First-principles data

Within HISS, a (100)-oriented surface of Ruddlesden-Popper strontium orthotitanate in I4/mmm (5.8 Å thick layer) is found to have a calculated energy band gap of 3.89 eV. Experiment gives bulk Sr2TiO4 (I4/mmm) a band gap of 3.25 eV (powder, photoelectrochemical photocurrent spectrum). Within HSE06, the (100) surface of Pb3Sn2SSe4 in I4/mmm (6.4 Å film) (remark: doubtful: it includes the strain energy of another functional's geometry) is found to have a γ_surf of 0.50 J m-2. Within HISS, Pd₅Ag in C2/m is found to have a near-Fermi-level density of states (DOS, window half-width ≈ 0.4 eV) of 0.737 states/eV per atom. A (010)-oriented surface of NaBi₂NbO₆ in P2₁/c (12.1 Å thick layer) was studied in GAM (remark: doubtful: it includes the strain energy of another functional's geometry), where its γ_surf equals 0.29 J m-2. Within PBEsol+D3(BJ), V_Se⁰ (site 2 of 3) in a sheet of ordered In₂SSe₁.₅Te₀.₅ (20-atom simulation cell) (remark: doubtful) is found to have a valence band maximum below the vacuum level of 5.92 eV. Ba₂CoNaN in P4/mmm was studied in SevenNet-0 (machine-learned potential), where its volume equals 26.3 Å³ per atom. BaMgCu2 in P63/mmc was studied in PET-MAD-S 1.6 (machine-learned potential), where its volume equals 25.0 Å³ per atom. Within rev-vdW-DF2, CaTaN2 in R-3m is found to have a near-Fermi-level density of states (DOS, window half-width ≈ 0.2 eV) of 0.335 states/eV per atom and an average Fermi velocity of 5.729 10⁵ m/s. Within r2SCAN, a (112̄0)-oriented surface of CsLuTe₂ in P6₃/mmc (4.4 Å thick layer) is found to have a calculated direct gap Eg,dir of 2.556 eV. Within PBEsol, Cd₃Y₃PtCu₂ in P6̄2m is found to have a reflectance R at λ = 589 nm of 57.56 %, an index of refraction at 589 nm of 2.300, an imaginary refractive index (589 nm) of 3.285, an index of refraction at 193 nm of 1.065 and an imaginary refractive index (193 nm) of 1.687. A sheet of Hf2TaS3Te3 in Cm (2 layers) was studied in LDA, where its near-Fermi-level density of states (DOS, window half-width ≈ 0.2 eV) equals 0.432 states/eV per atom. Within r2SCAN, Pb_Al (site 1 of 2) in D022 vanadium trialuminide (1 out of 27) is found to have a lattice constant a of 3.772 Å, a cell length c of 8.298 Å, an average bond length at the dopant site (12 nearest neighbors) of 2.828 Å and a ΔV/V (per-atom volumes) of 2.202 %. Within PBEsol, a (100) film of Mn2Pt5Zn (about 8 Å thick ({110} on the underlying cubic axes), with Fe for the outermost Mn) is found to have a vacuum work function of 4.85 eV. Within HSE06, a (112̄0)-oriented surface of chromium aluminum carbide in R3̄m (5.6 Å thick layer) is found to have a vacuum work function of 3.95 eV. Cᵢ⁰ in Ta₅BGe₃ in P6₃/mcm (36-atom simulation cell, with respect to the elemental phases) was studied in MACE-MPA-0 (machine-learned potential), where its formation energy equals 2.19 eV. PtSiS in Pca2₁ was studied in PBEsol, where its me* equals 0.28 m_0.